Formula, Symmetry, Case, Method, Remark, Result, experiment
ScTeBr, No. 59, -, hybrid DFT (HSE06), -, calculated smallest valence-to-conduction band separation at the same k-point 1.39 eV, -
FePdCu, No. 44, -, DFT (r2SCAN), -, largest atomic magnetic moment 3.25 μB; magnetisation μ_0M 1.04 T; modulus of the electron spin polarization P(E_F) 46 %; energy change from FM to the most stable non-FM ordering 100 meV per magnetic atom, -
KTlSe2, No. 140, -, r2SCAN+rVV10, -, heat of formation -0.8 eV/atom, -
NpSe3, No. 223, -, r2SCAN+rVV10, the magnetic order is undecided, largest atomic magnetic moment 3.11 μB; magnetisation μ_0M 0.42 T; modulus of the electron spin polarization P(E_F) 38 %; energy change from FM to the most stable non-FM ordering 2.1 meV per magnetic atom, -
Mn3TeS2, Cmcm, -, DFT (r2SCAN), -, largest altermagnetic band splitting 0.94 eV; average altermagnetic spin splitting 0.222 eV; E(lowest non-altermagnetic order) − E(lowest altermagnetic order) 25.8 meV per magnetic atom, -
Be2ThB2O7, No. 31, -, hybrid DFT (HSE06), -, calculated bandgap energy 6.5 eV, -
ordered ZnTe0.5S0.5, No. 115, -, a fit to the RPA's screening (on r2SCAN's bands), -, screening parameter 1.23 Å⁻¹, -
LiVO3, No. 62, -, r2SCAN+rVV10, -, atomic volume 13 Å³/atom, -
Sr2ZnP2, No. 59, -, r2SCAN+rVV10, -, heat of formation -1.1 eV/atom, -
WCr2MnB4, No. 44, -, DFT (PBE), -, crystallographic density D_x 8.96 g cm⁻³; energy relative to competing phases 24 meV/atom; energy of cohesion 6.15 eV/atom; D(E_F) 0.51 per eV per atom, -
NaCaFeF6, No. 163, -, r2SCAN+U, -, heat of formation -3.3 eV/atom, -
CoMnVO5, C2/c, -, r2SCAN+U, the magnetic order is undecided, magnetic moment 0.9 Bohr magnetons per atom, -
NaYPb, No. 216, -, DFT (r2SCAN), -, calculated smallest valence-to-conduction band separation at the same k-point 0.92 eV, -
KNiRuO4, P21/m, -, r2SCAN+U, -, heat of formation -1.4 eV/atom, -
CuBe2AlSe4, No. 82, -, DFT (r2SCAN), -, energy relative to competing phases 16 meV/atom, -
YbPO4, No. 63, -, DFT (r2SCAN), the magnetic order is undecided, largest atomic magnetic moment 0.93 μB; magnetisation μ_0M 0.15 T, -
Lu3GeO5N, No. 36, -, DFT (PBE), -, magnetic moment 0.0 Bohr magnetons per atom, -
WRe2B, No. 63, -, DFT (r2SCAN), -, atomic volume 13 Å³/atom, -
SbO2F, No. 36, -, r2SCAN+rVV10, -, energy relative to competing phases 32 meV/atom, -
NaEuO2, No. 166, -, DFT (PBEsol), -, ΔE(f → empty bands) in the Hubbard-I limit 7.5 eV, -
ScCrP, No. 62, nonmagnetic calculation, DFT (r2SCAN), -, incompressibility 146 GPa, -
vacancy-ordered double perovskite Rb2SnCl6, -, -, DFT (r2SCAN), -, atomic volume 29 Å³/atom, volume 28.94 Å³/atom (diffraction)
ilmenite-type KSbO3, -, -, r2SCAN+rVV10, -, magnetic moment 0.0 Bohr magnetons per atom, -
LaNi2ZnSi, No. 107, -, DFT (r2SCAN), -, heat of formation -0.5 eV/atom, -
KLi2Be3P3, No. 11, -, r2SCAN+rVV10, -, calculated bandgap energy 1.6 eV, -
AcAu2, No. 191, -, DFT (PBE), -, crystallographic density D_x 12.86 g cm⁻³; energy relative to competing phases -91 meV/atom; energy of cohesion 4.11 eV/atom; D(E_F) 0.58 per eV per atom, -
MgCuP, P213, no spin, DFT (r2SCAN), -, crystallographic density D_x 3.94 g cm⁻³; energy of cohesion 3.45 eV/atom, -
Mn3O4(OH)4, No. 1, -, r2SCAN+rVV10, -, crystallographic density D_x 4.34 g cm⁻³; energy relative to competing phases 63 meV/atom; energy of cohesion 4.44 eV/atom, -
TlNi3O6, No. 12, -, r2SCAN+U, the magnetic order is undecided, largest atomic magnetic moment 1.01 μB; magnetisation μ_0M 0.30 T; energy change from FM to the most stable non-FM ordering 0.0 meV per magnetic atom, -
Ti3O, No. 166, -, DFT (PBEsol), -, atomic volume 13 Å³/atom, Ti3O (P-31c): volume 13.72 Å³/atom (diffraction)
Mn3Co20B6, No. 225, -, DFT (r2SCAN), -, heat of formation -0.1 eV/atom, -
Ni3FeO4, No. 65, -, r2SCAN+U, -, largest atomic magnetic moment 3.42 μB; magnetisation μ_0M 0.00 T; energy change from FM to the most stable non-FM ordering -92 meV per magnetic atom, -